Calculated properties

crystal	symmetry	system	theory	remark	result	experiment
RbLiS	P63/mmc	on the lattice of KLiS	GW (G0W0 from PBE)	-	theoretical band gap 4.8 eV	-
Ti$_3$Ta$_2$Al$_{11}$	P4mm	-	PBEsol	-	density of states within about 0.4 eV of the Fermi level 0.404 states/eV per atom	-
MgTiO3	P4mm	-	mBJ	doubtful	hole mass (harmonic mean over directions) 1.579 m_e	-
zinc-blende indium antimonide	F-43m	-	LDA	-	volume 34 Å³/atom	volume 34.12 Å³/atom (diffraction)
RuCo	P3m1	+1% biaxial strain in the (0001) plane	PBEsol	-	density of states within about 0.2 eV of the Fermi level 1.090 states/eV per atom; spin polarisation near the Fermi level -2.15 %; largest spin moment on one atom 1.440 μB; energy relative to the unstrained cell 4.230 meV/atom; mean in-plane stress, positive in tension 5.556 GPa	-
Fe$_6$PtNi	P4/mmm	-	PBEsol	-	magnetic moment 2.1 μB/atom	-
ordered Ge$_{0.125}$Si$_{0.875}$C	P3m1	+2% uniaxial strain along [0001], other dimensions held	r2SCAN+rVV10	-	hole mass (harmonic mean over directions) 0.573 m_e; energy relative to the unstrained cell 7.103 meV/atom; uniaxial stress, positive in tension 10.79 GPa	-
cubic molybdenum monocarbide	-	-	WC	-	density of states within about 0.2 eV of the Fermi level 0.640 states/eV per atom	-